Formula & Symmetry & Case & Functional & Remark & Calculated E$_{gap}$ [eV] & measured \\
\hline
monoclinic WMoSe$_{4}$ & Cm & - & HSE06+D3(BJ) & - & 1.21 & Mo0.5W0.5Se2 (monolayer, P63/mmc): optical gap = 1.57 eV (monolayer, 300 K, photoluminescence) \\
monoclinic Sc$_{2}$In$_{2}$GaN$_{5}$ & C2/m & - & r2SCAN+D3(BJ) & - & 1.88 & - \\
CdInAsS & R3m & -0.75% uniaxial strain along [0001] & HSE06 & - & 0.92 & - \\
monoclinic GaScIn$_{2}$N$_{4}$ & Cm & - & HSE06 & - & 2.09 & - \\
orthorhombic MoIr$_{2}$ & Cmcm & - & HISS & - & 0.00 & - \\
hexagonal Pd$_{2}$AsTe & P-6m2 & - & HSE06 & - & 0.00 & - \\
monoclinic Na$_{2}$Hf$_{2}$O$_{5}$ & C2/m & uniaxial [100] strain of -0.75% & DD-PBE0 & - & 6.60 & - \\
tetragonal SnBr$_{4}$ (tetrabromostannane) & I-42m & - & MVS & - & 3.84 & - \\
tetragonal In$_{2}$YSi$_{2}$ & I4/mmm & - & LDA (VWN) & - & 0.00 & - \\
Ta4Nb2Mo & Cmmm & - & HSE06 & - & 0.00 & - \\
In2Ga2AlAs5 & I-4m2 & +0.8% biaxial strain in the (001) plane & r2SCAN & - & 0.72 & - \\
rhombohedral LaCo$_{2}$Al & R-3m & - & HSE06 & - & 0.00 & - \\
monoclinic HgP$_{2}$ & C2/m & - & WC & - & 0.00 & - \\
cubic RhCuAl$_{2}$ & Fm-3m & - & optB88-vdW & - & 0.00 & - \\
monoclinic Rb$_{2}$Li$_{2}$PbO$_{4}$ & C2/m & - & optB88-vdW & - & 1.15 & - \\
MgHN & Ama2 & - & SOGGA & - & 2.40 & - \\
tetragonal FeMn$_{4}$ & I4/m & - & TM & not the ground state; doubtful & 0.00 & - \\
monoclinic InAlO$_{2}$ & Cm & - & HSE06 & - & 0.92 & - \\
InBiTa2O8 & P-1 & +1.6% biaxial strain in the (001) plane, other dimensions held & RS-DDH+SOC & - & 4.57 & - \\
trigonal Au$_{2}$GeSTe$_{2}$ & P3m1 & lattice parameters set to In$_{2}$GeSTe$_{2}$ values & PBEsol & - & 0.00 & - \\
hexagonal Sr$_{3}$BPO$_{3}$ & P6$_{3}$/mmc & - & HSE06 & - & 2.92 & - \\
tetragonal BeHgS$_{2}$ & I-42d & - & DD-RSH-CAM & - & 2.74 & - \\
In6TeS5 & Cm & - & LDA & - & 0.51 & - \\
tetragonal BaNi$_{2}$P$_{2}$ & I4/mmm & under biaxial strain of +1.2% in the (001) plane & HSE12 & - & 0.00 & unstrained BaNi2P2 (122 type, I4/mmm): band gap = 0 eV (a metal, no gap) \\
In2GaTe3 & P-3m1 & - & vdW-DF2 & - & 0.00 & - \\
AlNbO4 & I41md & - & HSE06 & - & 3.66 & - \\
Y3Hg2Ga & P4/mmm & on the lattice of Y3Au2Ga & mBEEF & - & 0.00 & - \\
tetragonal Cd$_{2}$Zn$_{3}$Te$_{5}$ & I-4m2 & strained +3.6% in shear between [100] and [001] & HSE06 & - & 1.72 & Cd0.4Zn0.6Te (alloy, zinc blende, F-43m): optical gap = 1.7 eV (film, direct; thermally evaporated, annealed at 400 C in Ar, UV-VIS-NIR spectroscopy) \\
tetragonal Co$_{4}$Al$_{3}$Ge & P4/mmm & under biaxial strain of -1% in the (001) plane & PBEsol+DMFT & - & 0.00 & - \\
orthorhombic GaVO$_{4}$ (gallium orthovanadate) & Cmcm & - & r2SCAN & - & 3.56 & - \\
RbZnP & P4/nmm & - & mBJ & - & 1.26 & - \\
rhombohedral Mg$_{2}$CdZnS$_{4}$ & R3m & - & B1WC & - & 2.03 & - \\